Computed values

Compound	Space group	Case	experiment	Functional	Remark	Result
Al3B2N3Sb2	R3m, no. 160	at 4 GPa	-	DFT-PBE	doubtful	average DOS within approximately ±0.2 eV of the Fermi level 0.186 states/eV per atom
NaMnVF6	P42nm, no. 102	-	-	PBE+U	-	maximum atom-resolved spin moment 4.680 μB
Mg2C2O3Te3	C2, no. 5	-	-	DFT-r2SCAN	-	average electron effective mass 0.39 m₀
CaSnO2	P4mm, no. 99	-	-	HSEsol	-	calculated lowest direct bandgap 2.572 eV
NaSn3	Pm-3m, no. 221	-2.4% uniaxial strain along [001]	-	DFT-r2SCAN	-	average DOS within approximately ±0.2 eV of the Fermi level 0.426 states/eV per atom; uniaxial tensile stress (negative in compression) -0.749 GPa
Cu2Al2SSe3	C2, no. 5	-	-	DFT (LDA)	-	mean atomic volume 20.0 A^3/atom
Al2BN3	P3m1, no. 156	-	-	DFT-r2SCAN	-	unit-cell parameter a 2.950 Å; cell parameter along the c axis 14.29 Å; mass per unit volume 3.293 g/cc; mean nearest-neighbour (NN) spacing 1.719 Å; shortest N nearest-neighbour distance 1.516 Å; longest N–neighbour distance in the first coordination sphere 1.891 Å
zirconium germanate	Pmn21, no. 31	+3% biaxial strain in the (100) plane	-	HSE06@PBE	-	calculated lowest direct bandgap 3.475 eV
wurtzite CdSe	P63mc	-1.5% uniaxial strain along [0001]	unstrained CdSe (P63mc): volume = 28.05 Å³/atom (diffraction)	optB88-vdW	-	mean atomic volume 29.5 A^3/atom
magnesium tin nitride	R3m, no. 160	on the lattice of MgGeN2	unstrained MgSnN2 (alloy, Fm-3m): band gap = 2.3 eV	DFT-PBEsol	doubtful: the gap is so narrow that the bands may be crossed or inverted	calculated lowest direct bandgap 0.124 eV
VPt2Se6	C2/m, no. 12	-4.5% biaxial strain in the (001) plane	-	r2SCAN+rVV10	-	total magnetic moment per atom 0.15 μ_B/atom
Ge6SSe2Te3	C2/m, no. 12	-	-	DFT-PBE	doubtful: the gap is so narrow that the bands may be inverted	harmonic average of the effective mass of holes over crystal directions 0.043 m₀
FeSi-type OsSi	P213	-	-	DFT-PBE	without LO-TO splitting	highest optical phonon frequency at Γ 469 cm⁻¹
SmCr2Fe4Sb6	Cmcm, no. 63	-	-	DFT-PBE	-	mean atomic volume 18.4 A^3/atom
Sc4In3N7	C2/m, no. 12	-	-	DFT-PBE	-	shortest N nearest-neighbour distance 2.205 Å; longest N–neighbour distance in the first coordination sphere 2.363 Å
HfSn3S8	P-4m2, no. 115	-	-	r2SCAN+D3(BJ)	-	mean atomic volume 22.4 A^3/atom
MgZn2-type ScFe2	-	spins ferromagnetic	ScFe2 (P63/mmc): net moment = 0.967 μB/atom (at 4.2 K, by magnetometry)	WC	-	total magnetic moment per atom 0.77 μ_B/atom
TiPtS4	P2/m, no. 10	-	-	DFT-PBE	-	calculated lowest direct bandgap 0.346 eV
LaYAl2O6	I-42m, no. 121	-	-	MACE-MPA-0 (machine-learned potential)	-	mean atomic volume 10.8 A^3/atom
Nb2W3	Fmmm, no. 69	-1.5% biaxial strain in the (001) plane	-	DFT-PBEsol	-	unit-cell parameter a 3.142 Å; unit cell dimension b 4.435 Å; cell parameter along the c axis 23.02 Å; mass per unit volume 15.27 g/cc; mean nearest-neighbour (NN) spacing 2.718 Å; shortest W nearest-neighbour distance 2.718 Å
LuIn2Bi2As	P-6m2, no. 187	at 1 GPa	-	DFT (LDA)	-	unit-cell parameter a 4.655 Å; cell parameter along the c axis 10.77 Å; mass per unit volume 7.375 g/cc; mean nearest-neighbour (NN) spacing 2.717 Å; shortest As nearest-neighbour distance 2.640 Å; longest As–neighbour distance in the first coordination sphere 2.688 Å
rhombohedral Ba2BiTaO6	-	-	-	DFT-PBEsol	-	mean atomic volume 15.7 A^3/atom
ZrTaSi2	P4/mmm, no. 123	-	-	DFT-PBE	-	calculated bandgap 0.00 eV
MnGe3S2Se2	Imm2, no. 44	-	-	DFT (LDA)	-	maximum atom-resolved spin moment 4.706 μB